formula	symmetry	system	lab value	theory	remark	result
Bi4PdPr2	No. 115	-	-	r2SCAN+rVV10	another defect is cheaper	energy cost of the most favourable interchange of two atoms of different species 1.87 eV
Ni3Cu2Al	P-3m1	-	-	DFT-r2SCAN	the magnetic order is undecided	net spin moment 0.09 μB/atom
LaBN2	P-1	-	-	an optimally tuned hybrid (PBE-based)	-	tuned fraction of short-range exact exchange 18.3 %; spatial spread of the Wannier orbital on which the hybrid functional is tuned 2.65 Å²
TaZr3Si2	No. 42	-	-	DFT-r2SCAN	-	volume per atom 18.4 Å³ per atom
Mg2Zn3SeS4	I-4m2	-	-	DFT-HSE06	-	calculated band-gap energy 3.58 eV
TiSn2O4	P42/mbc	-	optical gap = 1.5 eV (roughly, the onset of the photovoltage, at an unstated temperature, by surface photovoltage spectroscopy, on a powder), band gap = 1.5 eV (powder, surface photovoltage spectroscopy)	DFT-HSE06	-	calculated min. direct gap 2.00 eV; calculated E_g^SOC 1.95 eV
PdV2O6	P-1	-	-	DFT-HSE06	-	calculated min. direct gap 2.25 eV
Zn4Mg8Pr	No. 139	-	-	RPBE	-	ΔE_H (RPBE) -0.46 eV
Ir2Ni	No. 71	-	-	DFT-r2SCAN	66% if the elements aren't told apart	Wulff area fraction of the main facet family 40 %
V3TaC	No. 62	(212) surface plane	-	DFT-r2SCAN	-	γ_surf 3.10 J m⁻²
Ge3Te4	P212121	-	-	r2SCAN+rVV10	-	volume per atom 30.7 Å³ per atom
AgAu3In4Te8	P1	-	-	r2SCAN+rVV10	with spin-orbit coupling	decomposition energy (negative if stable) 42 meV per atom
BiAgCa	No. 186	-	-	r2SCAN+rVV10	-	bulk elastic modulus 53 GPa
HfMg2Sc2	No. 194	-	-	DFT-r2SCAN	-	G-modulus 22 GPa; Young's modulus E 57 GPa
Mg2SbN	No. 194	(10-11) surface plane	-	DFT-r2SCAN	-	γ_surf 0.98 J m⁻²
Ga2AsSe	No. 123	(210) surface plane	-	DFT-PBEsol	-	workfunction 4.70 eV
Ti7GeV16O56	No. 148	-	-	DFT-HSE06	-	calculated band-gap energy 3.49 eV
Fe4MnSi3	No. 38	(010) surface plane	-	DFT-r2SCAN	-	γ_surf 2.07 J m⁻²
SnGaZnSb3	No. 20	-	-	r2SCAN+rVV10	-	calculated density 5.68 g/cm³; decomposition energy (negative if stable) 3 meV per atom; cohesive energy E_c 2.88 eV per atom
FeNi3Be2	P4/mmm	-	-	r2SCAN, from the Fermi surface	-	average plasma frequency 5.89 eV
Hf3Zr5N8	R-3m	-	-	DFT (LDA)	-	calculated density 10.03 g/cm³; decomposition energy (negative if stable) 19 meV per atom; electronic density of states at the Fermi level N(E_F) 0.31 per eV per atom
In8Se12S3	No. 15	-	-	r2SCAN+rVV10	-	heat of formation -0.58 eV per atom
TiC2O6	No. 148	(0001) surface plane	-	r2SCAN+rVV10	-	γ_surf 0.13 J m⁻²
Co3Sn5Ge	C2/m	(10-1) surface	-	DFT-r2SCAN	-	γ_surf 0.94 J m⁻²
cubic perovskite CsCaF3	Pm-3m	-	bulk modulus = 50.9 GPa (from measured elastic constants)	DFT-r2SCAN	-	bulk elastic modulus 55 GPa
MgSbF5	C2/c	-	-	r2SCAN+rVV10	-	calculated density 4.13 g/cm³; decomposition energy (negative if stable) 72 meV per atom; cohesive energy E_c 4.31 eV per atom
Mo4VGe3	No. 140	(110) surface plane	-	RPBE	-	ΔE_H (RPBE) -0.47 eV
GeTe2	No. 14	-	-	r2SCAN+rVV10	-	energy per unit area required to peel a layer from the bulk 14.5 meV Å⁻²
Cd2PdLa	No. 63	-	-	DFT-r2SCAN	-	average formation energy E_f for a vacancy set 1.22 eV
Mn2Mo3O8	P63mc	-	-	DFT-HSE06	-	calculated band-gap energy 2.41 eV
AlGa2AsTe3	No. 8	-	-	r2SCAN+rVV10	-	heat of formation -0.41 eV per atom
alpha-MgPd3	I4/mmm	interstitial Be	-	DFT-r2SCAN	-	binding energy of an extra beryllium atom to the host lattice 0.89 eV; ΔV_rel(Be_i) 12.4 Å^3; ΔM_tot of the cell on adding one Be atom 0.00 Bohr magnetons